Simulation summary

Compound; Space group; System; Functional; Remark; Result; measured
Ag1 Au1 S1; P2₁/m; -; r2SCANh; -; calculated smallest direct gap 0.904 eV; -
Mo2Se3Te; P-6m2; -; GW (G0W0 from HSE06); -; calculated smallest direct gap 1.103 eV; Mo2Se3Te (alloy, P63/mmc): optical gap 1.42 eV (1 layer, photoluminescence peak)
BiBr3; C2/m; -; DFT-HSE06; -; calculated smallest direct gap 3.482 eV; -
InS (indium monosulfide); Pnnm; biaxial ε∥ = -1.5%, (010) plane; DD-r2SCANH; doubtful: the result may owe much to the strain of another method's geometry; calculated smallest direct gap 2.734 eV; unstrained InS (Pnnm): smallest direct gap 2.45 eV (single crystal, 290 K, electroreflectance)
Cd1 Mg3 O4; Pmmm; uniaxially strained by -0.75% along [100]; DFT (LDA); -; calculated smallest direct gap 2.691 eV; -
La2 O5 Te2 Zr2; I4/mmm; P = 9 GPa; DFT-PBEsol; -; calculated smallest direct gap 0.398 eV; -
anatase TiO2; I41/amd; -; DFT-HSE06; -; calculated smallest direct gap 3.989 eV; smallest direct gap 3.98 eV (anatase, experiment quoted from earlier work)
Li1 Na1 O4 Si1 Sr1; I-4; biaxial ε∥ = -1%, (001) plane; GW (G0W0 from PBE); -; calculated smallest direct gap 7.480 eV; -
IrSnS; P21/c; -; BLYP; -; calculated smallest direct gap 0.850 eV; -
Al1 Ga3 O4; C2; -; DFT-PBEsol; -; calculated smallest direct gap 2.192 eV; -
Au1 S3 Sr1 Y1; Cmcm; -; DFT (LDA); -; calculated smallest direct gap 1.447 eV; -
Cs2ZnGeTe4; I-42m; -; DD-r2SCANH; -; calculated smallest direct gap 2.365 eV; -
Mg2ZnN2; I4/mmm; +2% uniaxial strain along [100], other dimensions held; PBE0-1/3; -; calculated smallest direct gap 2.662 eV; -
I6 K1 La1 Na2; R3; biaxial ε∥ = +1.5%, (0001) plane; PBE0; -; calculated smallest direct gap 5.298 eV; -
ferroelectric lithium tantalate; -; -; TPSS; -; calculated smallest direct gap 3.993 eV; smallest direct gap 4.9 eV (298 K)
Li1 Rb1 Se1; P4/nmm; -; HSE06@PBE; -; calculated smallest direct gap 3.446 eV; -
Pb7Se5Te2; R-3m; -; TASK; -; calculated smallest direct gap 1.293 eV; -
Ra1 S1 Sr1 Te1; R3m; uniaxial strain ∥ [0001]: +3%, transverse dimensions constant; B3LYP; -; calculated smallest direct gap 3.348 eV; -
Au4 Fr4 S1 Se3; Imm2; -; DD-RSH-CAM+SOC; -; calculated smallest direct gap 3.424 eV; -
Ag1 In1 O4 Zn2; I-42m; uniaxially strained by -2% along [110]; DFT-HSE06; -; "calculated smallest direct gap 1.179 eV; energy relative to the unstrained cell 1.507 meV/atom; uniaxial stress, positive in tension -1.747 GPa"; -
4H-zinc sulphide; -; uniaxial strain ∥ [11-20]: +2%, transverse dimensions constant; DFT-r2SCAN; -; calculated smallest direct gap 2.627 eV; unstrained ZnS (4H, P63mc): band gap 3.85 eV
hcp argon; -; P = 4 GPa; HSE06+D3; -; calculated smallest direct gap 10.87 eV; Ar (solid, Fm-3m) at ambient pressure: band gap 14.16 eV
As2 Lu1 O8 Sc1; I-4m2; -; DFT-HSE06; -; calculated smallest direct gap 6.022 eV; -
NaLi2LaP2; P-3m1; -; DFT-HSE06; -; calculated smallest direct gap 1.759 eV; -